{"compound": "CsCl-type LuHg", "space_group": "Pm-3m", "observed": "volume = 23.46 Å³/atom (diffraction)", "method": "RPBE", "V/N [Å3/atom]": 25.4}
{"compound": "SrLa2Co2O7", "space_group": "Cm", "method": "PBE+U", "V/N [Å3/atom]": 13.0}
{"compound": "Zr2GeSiO8", "space_group": "I-4", "method": "PW91", "V/N [Å3/atom]": 10.4}
{"compound": "Cd4S2SeTe", "space_group": "P3m1", "method": "PET-OMat-S (machine-learned potential)", "V/N [Å3/atom]": 29.5}
{"compound": "LiLaW2Se8", "space_group": "I-4", "method": "PET-MAD-S 1.6 (machine-learned potential)", "V/N [Å3/atom]": 27.1}
{"compound": "high quartz (SiO2)", "observed": "volume = 13.23 Å³/atom (diffraction)", "method": "PBE+D3", "V/N [Å3/atom]": 13.8}
{"compound": "α-Si3N4", "space_group": "P31c", "system": "-1.6% biaxial strain in the (10-10) plane", "observed": "unstrained Si3N4 (P31c): volume = 10.49 Å³/atom (diffraction)", "method": "DFT-PBE", "V/N [Å3/atom]": 10.4}
{"compound": "In3GaTe2Se2", "space_group": "P3m1", "system": "-4.5% [1-100] uniaxial strain", "method": "r2SCAN+rVV10", "V/N [Å3/atom]": 30.5}
{"compound": "CsFeS2", "space_group": "Immm", "system": "(001)-plane biaxial strain: -3%", "observed": "unstrained CsFeS2 (Immm): volume = 28.79 Å³/atom (diffraction)", "method": "SevenNet-0 (machine-learned potential)", "V/N [Å3/atom]": 28.7}
{"compound": "Sr2TiMnO6", "space_group": "Fm-3m", "method": "MACE-MPA-0 (machine-learned potential)", "V/N [Å3/atom]": 11.9}
{"compound": "spinel CuRh2Se4", "system": "(110)-plane biaxial strain: +1%", "method": "CHGNet 0.3.0 (machine-learned potential)", "V/N [Å3/atom]": 20.2}
{"compound": "B2 AuCd", "system": "(110)-plane biaxial strain: +1%", "observed": "unstrained AuCd (Pm-3m): volume = 18.30 Å³/atom (diffraction)", "method": "DFT-PBEsol", "V/N [Å3/atom]": 18.5}